formula; symmetry; case; functional; result; experiment
Co2B (dicobalt boride); No. 140; +1.6% biaxial strain in the (001) plane; AM05+SOC; magnetic moment 0.65 Bohr magnetons per atom; Co2B (I4/mcm): net moment 0.54 μB/atom (at a low temperature, by magnetometry, on a single crystal)
PtRhTa; No. 44; -; GGA-PBEsol; heat of formation -0.62 eV per atom; -
In2S2Se; Imm2; -; r2SCAN meta-GGA; harmonic mean of the directional hole effective masses 1.021 m0; -
BrCl4ITl2Zr; No. 8; -; HSE06 hybrid DFT; calculated bandgap 3.50 eV; -
Sn2S2SeTe; P3m1; -1% uniaxial strain along [1-100]; DFT-LDA; D(E) averaged from about 0.2 eV below to about 0.2 eV above EF 0.236 states/eV per atom; -
CSi2Sn5; No. 156; -; HSE06 hybrid DFT; "D(E) averaged from about 0.2 eV below to about 0.2 eV above EF 0.139 states/eV per atom; isotropic shear modulus μ (Hill approximation) 32.71 GPa; Hill-averaged Young's modulus 83.23 GPa; elastic constant C11 99.08 GPa; elastic constant C12 43.13 GPa; elastic constant C13 30.51 GPa"; -
Cu2NiSe4Si; No. 42; -; GGA-PBEsol; "volumetric mass density 5.587 g/cm3; mean nearest-neighbour (NN) spacing 2.322 angstrom; unit-cell edge length a 7.637 angstrom; unit cell dimension b 7.648 angstrom; c 10.78 angstrom; mean bond length between the Ni site and its 4 nearest neighbours 2.306 angstrom"; -
Sc2CF2; R-3m; -; HSE06+D3(BJ); calculated bandgap 1.84 eV; -